| compound | space group | system | observed | theory | remark | result |
|---|---|---|---|---|---|---|
| C8H6I4 | P-1 | - | - | HSE06+D3(BJ) | - | computed direct band gap 3.559 eV; m_h* (harmonic average over directions) 1.129 m_e |
| C4H15B11Br6Si | P-1 | - | - | PBEsol+D3 | doubtful | m_h* (harmonic average over directions) 2.637 m_e |
| Sr2Rh4NiP3 | P-4m2 | +2% biaxial strain parallel to (100) | - | DFT (PBEsol) | - | net magnetization 0.05 Bohr magnetons per atom |
| RbLi2CrO4 | I-42m | spins alternating (001) planes | - | vdW-DF-cx | doubtful: it includes the strain energy of another functional's geometry | ΔE vs. ferromagnetic start -0.64 meV per Cr atom |
| FrLi3S2 | P-3m1 | - | - | HSE06 hybrid DFT | - | computed direct band gap 3.727 eV; m_h* (harmonic average over directions) 2.771 m_e |
| hexagonal ZrO | - | at 20 GPa | ZrO (Fm-3m) at ambient pressure: volume = 12.33 Å³/atom (diffraction) | mBEEF | - | V/N 11.8 Å³/atom |
| MgGeTe2 | P4/mmm | - | - | PET-OMAD-S (machine-learned potential) | - | Voigt–Reuss–Hill shear modulus 32.66 GPa; VRH Young's modulus 80.99 GPa; c11 92.02 GPa; c12 49.41 GPa; c13 14.36 GPa; c33 126.5 GPa |
| Rh3Au | Cmmm | - | - | RPA@r²SCAN | - | E_f 0.15 eV atom⁻¹ |
| CsY2TlTe4 | P-6m2 | +2.4% biaxial strain parallel to (0001), zero out-of-plane strain | - | DFT (PBEsol) | - | m_h* (harmonic average over directions) 0.600 m_e; strain-induced change in total energy 8.193 meV/atom; direction-averaged in-plane stress σ_ip (positive for tension) 1.560 GPa |
| Y2Cd3Si2 | C2/m | - | - | r2SCAN meta-GGA | - | Θ_D (elastic) 301.0 K |
| Cu5Ge | C2/m | -1.2% biaxial strain in the (100) plane | - | DFT (PBEsol) | - | density of electronic states g(E) within roughly 0.2 eV on either side of the Fermi level 0.296 states/eV per atom; strain-induced change in total energy 2.703 meV/atom; direction-averaged in-plane stress σ_ip (positive for tension) -3.001 GPa |
| SrMnIn3 | Pm-3m | uniaxial strain ∥ [001]: -1% | - | HSE06 hybrid DFT | - | largest atomic spin magnetic moment 3.656 μ_B |
| Mg2ZnHgSe4 | Cm | uniaxial strain ∥ [100]: -1% | - | DD-PBE0 | - | computed direct band gap 1.982 eV |
| NbCo2Al5 | I4/mmm | - | - | PET-OMat-S (machine-learned potential) | - | E_f -0.48 eV atom⁻¹ |
| TaOsAgO6 | P312 | -1% biaxial strain in the (0001) plane | - | DFT (PBEsol) | - | net magnetization 0.20 Bohr magnetons per atom |
| HfTiPd4 | P42/mmc | - | - | DFT (PBEsol) | - | computed VBM–CBM gap 0.00 eV |
| Bi2RuFeO6 | P4/mmm | - | - | r2SCAN meta-GGA | - | V/N 12.2 Å³/atom |
| TiAg2Al5 | I4/mmm | - | - | HSE12 | without LO-TO splitting | highest-frequency Γ mode without LO–TO splitting 337 cm-1 |
| C3H5N3O8 | Cmc21 | -1% biaxial strain parallel to (001) | - | HSE06+D3(BJ) | - | average electron effective mass 5.90 m_e |
| Co6PtNi | C2/m | +2.4% uniaxial strain along [100] | - | PET-OMat-S (machine-learned potential) | - | strain-induced change in total energy 3.965 meV/atom; applied uniaxial stress (σ > 0 for tension) 4.544 GPa |
| CCl2F3I | Cmce | uniaxial strain ∥ [001]: +1.2% | - | rev-vdW-DF2 | - | computed direct band gap 1.990 eV |
| Zn3CuS4 | P-43m | +3% uniaxial deformation along [111], cell otherwise fixed | - | r2SCAN meta-GGA | - | density of electronic states g(E) within roughly 0.2 eV on either side of the Fermi level 0.646 states/eV per atom; strain-induced change in total energy 6.792 meV/atom; applied uniaxial stress (σ > 0 for tension) 3.765 GPa |
| AgNi2IO6 | R3 | +1% biaxial strain in the (0001) plane | - | HSE06 hybrid DFT | not the ground state | net magnetization 0.40 Bohr magnetons per atom |
| ferroelectric perovskite CdTiO3 | Pna21 | -0.75% biaxial strain parallel to (010) | unstrained CdTiO3 (Pna21): volume = 11.03 Å³/atom (diffraction) | PET-OMat-S (machine-learned potential) | - | V/N 11.4 Å³/atom |
| Mo2VReS8 | Imm2 | -2.4% biaxial strain parallel to (010) | - | PET-OMat-S+D3(BJ) (machine-learned potential) | - | strain-induced change in total energy 15.70 meV/atom; direction-averaged in-plane stress σ_ip (positive for tension) -6.205 GPa |
| Sc4In2AlN7 | I4mm | - | - | DFT (PBEsol) | - | V/N 11.3 Å³/atom |
| BaAg2Sn3 | P6/mmm | - | - | r²SCAN+SOC | - | V/N 27.0 Å³/atom |
| Cd3Zn3SSe5 | P3m1 | - | - | mTASK | - | average electron effective mass 0.18 m_e |
| CaTiP2O8 | C2/m | +2.4% biaxial strain in the (100) plane | - | r2SCAN meta-GGA | - | V/N 12.6 Å³/atom |
| TaW2S4Se2 | P3m1 | - | - | HSE06+D3(BJ) | - | density of electronic states g(E) within roughly 0.2 eV on either side of the Fermi level 0.181 states/eV per atom |
| BaCuTe2 | P4/nmm | - | - | MS2 | - | density of electronic states g(E) within roughly 0.2 eV on either side of the Fermi level 0.222 states/eV per atom |
| Hf2MnRu3 | R-3m | - | - | r2SCAN meta-GGA | - | net magnetization 0.33 Bohr magnetons per atom |